Calculated properties

We ran DFT-HSE06 on In4Ta2Sc (I4/mmm, tetragonal) and found that its enthalpy of formation is -0.08 eV atom⁻¹.
When AlCr2MoC2 (P63/mmc, hexagonal) is calculated with r2SCAN+rVV10, the net magnetization is 0.63 μB/atom.
We ran DFT-PBEsol on ZrCo2Sb (P63/mmc) (remark: without LO-TO splitting) and found that its highest-frequency Γ mode without LO–TO splitting is 259 cm-1.
We ran TPSS on TiHf2SiO8 (P2/m, monoclinic) and found that its calculated E_g^dir is 2.320 eV.
We ran SevenNet-l3i5 (machine-learned potential) on Cu2AgAsSe4 (I-42m, tetragonal) and found that its compression modulus is 52 GPa.
When Bi3S4 (C2/m, monoclinic) is calculated with SCAN+rVV10, the enthalpy of formation is -0.25 eV atom⁻¹.
We ran HSE12s on NiPdRu2SiGe3 (P1, triclinic) (P1 atomic arrangement with 17% mixed pairs) (remark: doubtful: it includes the strain energy of another functional's geometry) and found that its relative energy vs. Cm ordering is -6.773 meV per atom.
We ran vdW-DF2 on ordered In2.5Ga0.5AlNP3 (Cm, monoclinic) (uniaxial ε_[001] = +2%, ε_⊥ = 0) and found that its calculated energy gap is 0.00 eV.
We ran MACE-MPA-0 (machine-learned potential) on Ag2PbSe3 (Cmc21) and found that its compression modulus is 42 GPa.
When ordered Ga0.5In1.5NSb (Pm, monoclinic) is calculated with rSCAN, the R(589 nm) is 57.93 %, the RI at 589 nm is 2.493, the absorption index k at 589 nm is 3.391, the RI at 193 nm is 1.262 and the absorption index k at 193 nm is 1.937.
When Bi2Sn2Ca (R-3m, rhombohedral) (-3% equibiaxial strain in (10-10)) is calculated with PET-OMAD-S (machine-learned potential), the strain-induced change in total energy is 10.22 meV per atom and the mean in-plane stress (negative in compression) is -1.756 GPa.
When CuPt2Co (P4/mmm, tetragonal) is calculated with SevenNet-0 (machine-learned potential), the compression modulus is 176 GPa.
When copper aluminum disulfide (P42/m, tetragonal) is calculated with HLE16, the average electron effective mass is 0.76 m_0. In experiments on CuAlS2 (I-42d), the electron mass is 0.12 m_e (single crystal, exciton reflectivity analysis).
We ran DFT-PBEsol on SrAl2O4 (P21) (-1.5% biaxial strain in the (010) plane) and found that its average volume per atom is 13.4 Å³ per atom. Experimentally, unstrained SrAl2O4 (P21) has a volume of 13.71 Å³/atom (diffraction).
We ran WC on CrMnNb4B4 (P4/m, tetragonal) and found that its near-Fermi-level density of states (DOS, window half-width ≈ 0.2 eV) is 0.456 states/eV per atom.
We ran DFT-PBEsol on pyrochlore yttrium ruthenate (-3% equibiaxial strain in (001)) (remark: doubtful) and found that its average volume per atom is 11.2 Å³ per atom.